Simulation summary

Ta2CN (space group Pmma), O substituting for N, 1 in 8 / RPBE / density of states within about 0.4 eV of the Fermi level: 0.418 states/eV per atom
VWCo2Si2 (space group Pmc21) / DFT (PBEsol) / density of states within about 0.4 eV of the Fermi level: 0.682 states/eV per atom / shear modulus (Hill average): 131.2 GPa / Young's modulus (Hill average): 336.4 GPa / Poisson's ratio (Hill average): 0.282 / longitudinal speed of sound in a polycrystal: 6.760 km/s / transverse speed of sound in a polycrystal: 3.726 km/s
MnB2 (space group P6/mmm), neutral H interstitial, 24-atom cell / DFT (PBEsol) / density of states within about 0.4 eV of the Fermi level: 0.314 states/eV per atom / spin polarisation near the Fermi level: 5.51 % / net spin moment of the cell: 0.157 μB / largest spin moment on one atom: 2.117 μB
monoclinic Si₅C₃Ge₂ (space group Cm, no. 8) / DFT-LDA / density of states within about 0.4 eV of the Fermi level: 0.134 states/eV per atom
antiperovskite Sc3InN (space group Pm-3m) / r2SCAN meta-GGA / density of states within about 0.4 eV of the Fermi level: 0.442 states/eV per atom / shear modulus (Hill average): 89.50 GPa / Young's modulus (Hill average): 212.5 GPa / elastic constant C11: 227.6 GPa / elastic constant C12: 56.06 GPa / elastic constant C44: 92.10 GPa
post-perovskite IrCaO₃, neutral interstitial B atom (Bᵢ), 30-atom simulation cell / DFT (PBEsol) / density of states within about 0.4 eV of the Fermi level: 0.409 states/eV per atom / largest spin moment on one atom: 0.000 μB
Nb₂CAs MAX phase (space group P6₃/mmc, no. 194), N atom occupying a C lattice site (N_C), 12.5% N doping / SCAN / density of states within about 0.4 eV of the Fermi level: 0.351 states/eV per atom
orthorhombic W₅Ta₃ (space group Pmmm, no. 47) / r2SCAN meta-GGA / density of states within about 0.4 eV of the Fermi level: 0.556 states/eV per atom
orthorhombic Sn₂Si₆GeC₇ (space group Imm2, no. 44) / DFT (PBEsol) / density of states within about 0.4 eV of the Fermi level: 0.106 states/eV per atom
hexagonal ZrHf₅N₆ (space group P6̄m2, no. 187) / rSCAN / density of states within about 0.4 eV of the Fermi level: 0.230 states/eV per atom
TaTi3Si2Ge2 (space group Pmmm) / DFT (PBE) / density of states within about 0.4 eV of the Fermi level: 0.600 states/eV per atom
cubic LuH₂, neutral Lu vacancy (V_Lu), 24-atom simulation cell / DFT (PBEsol) / density of states within about 0.4 eV of the Fermi level: 0.178 states/eV per atom
3R-CaSi2 (space group R-3m), neutral Si vacancy, 48-atom cell / r2SCAN meta-GGA (remark: doubtful: the average over energy may be far from the value at the Fermi level itself, and can even change the other way) / density of states within about 0.4 eV of the Fermi level: 0.220 states/eV per atom
C54-TiSi₂ / DFT (PBEsol) / density of states within about 0.4 eV of the Fermi level: 0.351 states/eV per atom
monoclinic Sn₂Si₄C₅Ge (space group Pm, no. 6) / DFT-LDA / density of states within about 0.4 eV of the Fermi level: 0.092 states/eV per atom
rhombohedral Pd₃Ti₂Si₂ (space group R3m, no. 160), W atom occupying a Ti lattice site (W_Ti) (11-fold site), 1-in-8 replacement / DFT (PBEsol) / density of states within about 0.4 eV of the Fermi level: 0.562 states/eV per atom
orthorhombic SnWTe₄ (space group Imma, no. 74) / DFT (PBEsol) / density of states within about 0.4 eV of the Fermi level: 0.534 states/eV per atom
ThCr2Si2-type Pd₂BaAs₂ (space group I4/mmm, no. 139) / r²SCAN+rVV10 / density of states within about 0.4 eV of the Fermi level: 0.461 states/eV per atom
Mg6SnAs (space group Amm2), Ag substituting for Mg (next to 10 Mg and 2 Sn), 16.7% Ag / TPSS / density of states within about 0.4 eV of the Fermi level: 0.325 states/eV per atom
rhombohedral Ti₅CN₄ (space group R3̄m, no. 166), O atom occupying a N lattice site (O_N) (site 2 of 2), 25% O doping / WC / density of states within about 0.4 eV of the Fermi level: 0.451 states/eV per atom
tetragonal AlCuPt₂ (space group P4/mmm, no. 123) / r2SCAN meta-GGA / density of states within about 0.4 eV of the Fermi level: 0.210 states/eV per atom
orthorhombic Pt₂MoW (space group Pmm2, no. 25) / DFT (PBEsol) / density of states within about 0.4 eV of the Fermi level: 0.648 states/eV per atom
In2AlAsSb2 (space group P3m1), S substituting for Sb (next to 1 Al and 3 In), 1 in 8 / r2SCAN meta-GGA / density of states within about 0.4 eV of the Fermi level: 0.135 states/eV per atom
orthorhombic Mo₂WTa₃ (space group Amm2, no. 38), Ag atom occupying a Mo lattice site (Ag_Mo) (14-fold site), 25% Ag doping / r2SCAN meta-GGA / density of states within about 0.4 eV of the Fermi level: 0.759 states/eV per atom
orthorhombic Zn₃Rb₂GeAs₄ (space group C222, no. 21), S atom occupying an As lattice site (S_As), 12.5% S doping / PBE+D3(BJ) / density of states within about 0.4 eV of the Fermi level: 0.158 states/eV per atom
WMoN2 (space group P3m1), neutral W vacancy, under +1% of biaxial strain in the (0001) plane, 36-atom cell / DFT (PBE) / density of states within about 0.4 eV of the Fermi level: 0.481 states/eV per atom
cubic ZnAl₃ (space group Pm3̄m, no. 221) / DFT (PBE) (remark: doubtful) / density of states within about 0.4 eV of the Fermi level: 0.381 states/eV per atom
In2Ga4AsN5 (space group Cm) / DFT (PBE) / density of states within about 0.4 eV of the Fermi level: 0.058 states/eV per atom / energy of mixing from InGa2N3 and InGa2As3 in the Cmc21 structure: 141.1 meV/atom
monoclinic CaSb₂ (space group P2₁/m, no. 11), Ga atom occupying a Sb lattice site (Ga_Sb) (6-fold site), 1-in-16 replacement / optB86b-vdW / density of states within about 0.4 eV of the Fermi level: 0.307 states/eV per atom
trigonal NbTaCN (space group P3m1, no. 156), P atom occupying a C lattice site (P_C), 1-in-9 replacement / SCAN / density of states within about 0.4 eV of the Fermi level: 0.365 states/eV per atom
hexagonal Fe₂Ta (space group P6₃/mmc, no. 194) / r2SCAN meta-GGA / density of states within about 0.4 eV of the Fermi level: 0.899 states/eV per atom / spin polarisation near the Fermi level: 18.78 % / largest spin moment on one atom: 2.422 μB
Al (space group Fm-3m) / LAK / density of states within about 0.4 eV of the Fermi level: 0.386 states/eV per atom / Drude plasma energy (mean over directions): 12.33 eV / resistivity times mean free path, ρλ (mean over directions): 5.382 10⁻¹⁶ Ω m² [experiment: plasma energy = 15 eV, product of resistivity and mean free path = 7.6 10⁻¹⁶ Ω m² (single crystal, by Fuchs' model, residual resistivity against thickness)]